Calculated properties

Formula & Symmetry & Case & Functional & Remark & Result & lab value \\
\hline
AgLaF4 & P4/mmm & - & r2SCAN & - & bulk modulus 75 GPa & - \\
CaMgO$_{8}$S$_{2}$ & P$\bar{3}$m1, no. 164 & - & PBEsol & doubtful & hole mass (harmonic mean over directions) 2.541 m_e & - \\
Al$_{8}$Ta$_{3}$Y & R3m, no. 160 & - & HSE06 & - & density of states within about 0.4 eV of the Fermi level 0.388 states/eV per atom & - \\
AsLaPt & P$\bar{6}$m2, no. 187 & - & vdW-DF2 & - & elastic Debye temperature 188.8 K & - \\
chalcopyrite silver gallium selenide & - & P = 3 GPa & r2SCAN & - & calculated smallest direct gap 0.977 eV & AgGaSe2 (I-42d) at ambient pressure: band gap 1.8 eV (powder, optical band gap) \\
ordered Cs$_{0.5}$K$_{1.5}$AuP & Pm, no. 6 & - & r²SCAN50 & - & calculated smallest direct gap 3.451 eV & - \\
Ba$_{3}$O$_{2}$P$_{2}$S$_{6}$ & P$\bar{3}$m1, no. 164 & - & MACE-MPA-0+D3(BJ) (machine-learned potential) & - & lowest optical phonon at the zone centre (negative if imaginary) -43.80 cm⁻¹ & - \\
ordered NbW$_{0.5}$Mo$_{0.5}$ & Fm$\bar{3}$m, no. 225 & - & PBEsol & - & volume 16.4 Å³ per atom & - \\
Zn2TeS & Pmc21 & - & r²SCANh & - & calculated band gap 2.22 eV & ZnS0.5Te0.5 (alloy): band gap 2.36 eV \\
PtTe$_{5}$ & Cmmm, no. 65 & P = 3 GPa & r²SCAN+rVV10 & without LO-TO splitting & highest zone-center phonon frequency 166 cm⁻¹ & - \\
Al$_{2}$Se$_{2}$Te & Immm, no. 71 & - & LDA & - & volume 23.2 Å³ per atom & - \\
Ca4MgTe5 & Immm & - & PBEsol & - & volume 30.1 Å³ per atom & - \\